| Compound | Space group | System | Theory | Remark | Result | experiment |
|---|---|---|---|---|---|---|
| CdZnS2 | P-4m2 | -4.5% uniaxial strain along [100], other dimensions held | Stillinger-Weber (force field) | without LO-TO splitting | highest Γ-point phonon frequency 474 1/cm | - |
| Al1 O3 Y1 | R3m | - | HSE06 | - | calculated minimum direct energy gap 5.279 eV | - |
| alpha-AlH<sub>3</sub> | - | pressurized to 1.5 GPa | PBE | - | atomic volume 8.1 A^3/atom | AlH3 (Pnnm) at ambient pressure: volume 9.52 Å³/atom (293 K, diffraction) |
| VSnS2Se2 | P3m1 | -1.6% biaxial strain in the (0001) plane | PBE+D3(BJ) | - | net magnetization 0.17 μB per atom | - |
| Eu1 Pb1 Te2 | R-3m | +0.8% uniaxial deformation along [0001] | PBE | doubtful: the gap is so narrow that the bands may be crossed or inverted | calculated band gap E<sub>g</sub> 0.12 eV | - |
| Al6 Ta1 Ti1 | Cmmm | biaxially strained by +1.5% in the (010) plane | LAK | - | density of states N(E) averaged over approximately E<sub>F</sub> ± 0.2 eV 0.284 states/eV per atom | - |
| Cd3 In1 | Immm | - | PW91 | - | calculated band gap E<sub>g</sub> 0.00 eV | - |
| ordered Sc<sub>0.5</sub>In<sub>0.5</sub>N | Pm | - | PET-OMat-S (machine-learned potential) | without LO-TO splitting | highest Γ-point phonon frequency 583 1/cm | - |
| Cr1 Cu1 O8 V2 | C2/m | - | PBE+U | - | net magnetization 0.08 μB per atom | - |
| CsPbSnCl5 | Fmmm | - | LDA | - | atomic volume 27.5 A^3/atom | - |
| Ge1 Hg1 Te2 | R-3m | - | PET-MAD-S 1.6 (machine-learned potential) | - | elastic stiffness constant C<sub>44</sub> 9.49 GPa; polycrystalline Poisson's ratio ν (Hill average) 0.359; longitudinal sound speed in the polycrystalline material 2.957 km/s; S-wave velocity of the polycrystalline material 1.388 km/s; θ<sub>D</sub>^el 154.0 K | - |
| Nb1 O4 Y1 | P2<sub>1</sub>/c | biaxially strained by +1.2% in the (001) plane | r²SCAN | - | strain energy per atom 3.069 meV/atom; half-trace of the in-plane stress tensor (compression negative) 3.366 GPa | - |
| Ag4 C1 O1 Te6 | P-62m | - | RPBE | - | density of states N(E) averaged over approximately E<sub>F</sub> ± 0.4 eV 0.491 states/eV per atom | - |
| AlB7N8 | Pmm2 | - | r2SCAN+D4 | - | calculated minimum direct energy gap 3.244 eV | - |
| Cd1 Mg3 O8 Zn4 | Pm | - | LDA | doubtful: it includes the strain energy of another functional's geometry | E<sub>form</sub> -1.96 eV/atom | - |
| Fe1 Ni2 Pt1 | Pmmm | biaxially strained by +1.2% in the (001) plane | LDA | - | net magnetization 1.03 μB per atom | - |